Simulation summary

* orthorhombic Cu₃In₂Bi in Amm2, orthorhombic, at a pressure of 10 GPa: PET-MAD-S 1.6 (machine-learned potential) V/N 17.1 Å³/atom
* orthorhombic BaSrGa₆AlIn in Imm2, orthorhombic, +2% (010) biaxial strain: DFT (r2SCAN) V/N 23.5 Å³/atom
* orthorhombic CO₂ (carbon dioxide) in Pbcn, orthorhombic, at a pressure of 2 GPa: PET-OMAD-S+D3(BJ) (machine-learned potential) V/N 12.4 Å³/atom; vs measured: CO2 (Pa-3) at ambient pressure: volume = 14.82 Å³/atom (150 K, diffraction)
* orthorhombic Nb₂WMo₄ in Fmm2, orthorhombic, at a pressure of 2 GPa: PET-OMat-S (machine-learned potential) V/N 16.3 Å³/atom
* trigonal CdHg₂Te₃ in P3̄m1, trigonal: mBEEF V/N 27.6 Å³/atom
* hexagonal Ti₃Cu₄SiGe in P6̄2c, hexagonal: DFT (PBEsol) V/N 13.6 Å³/atom
* hexagonal CrAs₂ (chromium diarsenide) in P6̄m2, hexagonal: vdW-DF V/N 18.9 Å³/atom
* tetragonal FeRh₂Zn in P4/mmm, tetragonal: PET-OMat-S (machine-learned potential) V/N 13.7 Å³/atom
* orthorhombic W₂Co₃Ag₃ in Amm2, orthorhombic: MS1 V/N 14.1 Å³/atom
* trigonal Sr₃Sc₂HfO₉ in P3̄m1, trigonal: SevenNet-0 (machine-learned potential) V/N 14.2 Å³/atom
* Rb4BeAsP in Cm: DFT (PBEsol) V/N 36.1 Å³/atom
* orthorhombic PbO₂ (lead(IV) oxide) in Pnma, orthorhombic, +1.5% (010) biaxial strain: MACE-MPA-0 (machine-learned potential) V/N 14.1 Å³/atom; vs measured: unstrained PbO2 (P42/mnm): volume = 13.88 Å³/atom (diffraction)
* cubic Cr₆GaGe in Pm3̄, cubic: MACE-MPA-0 (machine-learned potential) V/N 12.1 Å³/atom
* orthorhombic La₂Fe₄RhB₄ in Fmmm, orthorhombic: DFT (PBEsol) V/N 12.4 Å³/atom
* cubic Pt₇Al in Fm3̄m, cubic, at a pressure of 6 GPa: DFT (r2SCAN) V/N 14.7 Å³/atom
* orthorhombic Ag₇Al in Pmmm, orthorhombic: DFT (r2SCAN) V/N 17.0 Å³/atom
* monoclinic GaAlO₃ in P2/m, monoclinic: GAM V/N 14.7 Å³/atom
* trigonal Si₂Ge₃C in P3m1, trigonal: hybrid DFT (HSE06) V/N 18.0 Å³/atom
* monoclinic Fe₇Sn₇F₃₄ in C2/m, monoclinic: PBEsol0 (remark: not the ground state) V/N 14.0 Å³/atom
* Zr5S4 in I4/m: DFT (r2SCAN) V/N 20.6 Å³/atom
* monoclinic Pb₄Cd₂Se₃Te₃ in Cm, monoclinic, at a pressure of 3 GPa: DFT (r2SCAN) V/N 28.3 Å³/atom
* trigonal TiMoSi₂C₄ in P3m1, trigonal: r2SCAN+SOC V/N 11.7 Å³/atom
* C14H18Br2At2N2 in P-1: hybrid DFT (HSE06) V/N 15.3 Å³/atom
* tetragonal Mn₂SnAl in P4/mmm, tetragonal: MACE-MPA-0 (machine-learned potential) V/N 15.7 Å³/atom
* Mg2AgAu3Cu10 in Cm: hybrid DFT (HSE06) (remark: doubtful: this method may have relaxed the cell to another structure than the given one) V/N 14.5 Å³/atom
* trigonal Ge₄Sn₂SeTe₅ in P3m1, trigonal: MACE-MPA-0 (machine-learned potential) V/N 29.3 Å³/atom
* orthorhombic ZrRhP in Pnma, orthorhombic: hybrid DFT (HSE06) V/N 15.1 Å³/atom
* tetragonal Au₂NiSn in P4/mmm, tetragonal: DFT (PBEsol) V/N 17.0 Å³/atom
* Gd2S3-type Y2O3 in Pnma, -0.8% biaxial strain in the (001) plane: PET-MAD-S 1.6 (machine-learned potential) V/N 12.7 Å³/atom; vs measured: unstrained Y2O3 (Ia-3): volume = 14.81 Å³/atom (diffraction)
* monoclinic ZnCu₂SiTe₃S in Pc, monoclinic: DFT (r2SCAN) V/N 24.2 Å³/atom
* orthorhombic Ir₄SiGe in Pmn2₁, orthorhombic: HISS V/N 13.5 Å³/atom
* Na2PdBr6 in R-3: rev-vdW-DF2 V/N 27.3 Å³/atom